[DFT (r2SCAN)] tetragonal MoRh₆Sn (P4/mmm): density of states within about 0.2 eV of the Fermi level = 0.584 states/eV per atom
[DFT (r2SCAN)] ThCr2Si2-type BaRh₂As₂: lattice constant a = 4.053 Å, lattice constant c = 13.03 Å, density = 7.646 g/cm³, mean distance to the nearest neighbour = 2.644 Å, shortest distance from As to its first shell of neighbours = 2.447 Å, longest distance from As to its first shell of neighbours = 2.447 Å; vs experimental value: a = 4.053, c = 12.77 Å (tetragonal ThCr2Si2 type, single crystal X-ray diffraction)
[HSE06+D3(BJ)] triclinic C₂₈H₁₅N₅ (P1̄), pressure: 1 GPa: volume = 9.6 Å³/atom; vs experimental value: C28H15N5 (P-1) at ambient pressure: volume 10.91 Å³/atom (293 K, diffraction)
[DFT (PBEsol)] TlVN2 (Fd-3m): shear modulus (Hill average) = 23.04 GPa, Young's modulus (Hill average) = 64.87 GPa, elastic constant C11 = 134.9 GPa, elastic constant C12 = 108.5 GPa, elastic constant C44 = 33.40 GPa
[hybrid DFT (HSE06)] monoclinic Zr₄Cu₄Si₃Ge (Pm): volume = 15.7 Å³/atom
[rev-vdW-DF2] 1T-ZrTe₂: volume = 29.9 Å³/atom
[CAM-B3LYP] monoclinic SOI₂ (P2₁/c), pressure: 1 GPa: computed smallest direct gap = 4.648 eV
[DFT (r2SCAN)] orthorhombic Mo₃RuCN (Imm2), -1% [100] uniaxial strain: energy relative to the unstrained cell = 1.904 meV/atom, uniaxial stress, positive in tension = -4.945 GPa
[rVV10] triclinic C₁₂H₁₀Br₂CdN₂O₄ (P1̄), at the lattice parameters of C₁₂H₁₀Cl₂CdN₂O₄ (remark: doubtful): hole mass (harmonic mean over directions) = 1.285 m_e
[rVV10] monoclinic C₄S₆ (P2₁/c), pressure: 1.5 GPa: mean electron mass = 1.03 m_e
[HSE06+D3(BJ)] monoclinic Se (C2/c): computed smallest direct gap = 1.348 eV; vs experimental value: Se (P3221): smallest direct gap 1.95 eV (at an unstated temperature)
[rev-vdW-DF2] monoclinic TiPtTe₄ (P2/m), pressure: 1 GPa: density of states within about 0.2 eV of the Fermi level = 0.641 states/eV per atom
[DFT (r2SCAN)] Sc3Ni2Cu (P-3m1), -1.6% biaxial strain in the (0001) plane: density of states within about 0.4 eV of the Fermi level = 0.651 states/eV per atom, energy relative to the unstrained cell = 4.988 meV/atom, mean in-plane stress, positive in tension = -3.087 GPa
[DFT (PBEsol)] tetragonal Dy₂RePt₃Si₄ (P4̄m2): computed band gap = 0.00 eV
[AM05] rhombohedral Mg₂ZrSiO₆ (R3): energy of formation = -2.87 eV/atom
[DFT (PBEsol)] tetragonal Fe₂CoNi (P4/mmm): bulk modulus = 180 GPa
[DFT (r2SCAN)] tetragonal CsCd₄Bi₃ (P4/mmm): reflectance at 589 nm = 48.77 %, refractive index at 589 nm = 3.991, extinction coefficient at 589 nm = 2.501, refractive index at 193 nm = 0.536, extinction coefficient at 193 nm = 1.716
[DFT (r2SCAN)] BaCu2S2 (I4/mmm), +1.5% uniaxial strain along [110]: volume = 19.2 Å³/atom; vs experimental value: unstrained BaCu2S2 (Pnma): volume 19.51 Å³/atom (diffraction)
[vdW-DF-cx] SnTe3 (P4/nmm), started as P4/nmm: volume = 31.3 Å³/atom
[PBEsol+DMFT] tetragonal Sc₄ZrFe₅ (P4/mmm), pressure: 6 GPa: largest lasting moment of a d shell in the paramagnet = 1.093 μB, largest instantaneous moment of a d shell = 1.982 μB, mass enhancement of the quasiparticles = 1.868
[SevenNet-0 (machine-learned potential)] cubic MnFe₂Al (F4̄3m) (remark: not the ground state): energy of formation = -0.17 eV/atom
[DFT (r2SCAN)] monoclinic BaAs₃ (P2₁/c), at the lattice parameters of BaP₃: mean electron mass = 0.60 m_e
[SCAN] CdInPS (R3m): volume = 25.3 Å³/atom
[HSE12s] Mo₂S₂SeTe, two-dimensional structure, biaxial in-plane strain ε = +2.4% (remark: doubtful): electron affinity = 4.67 eV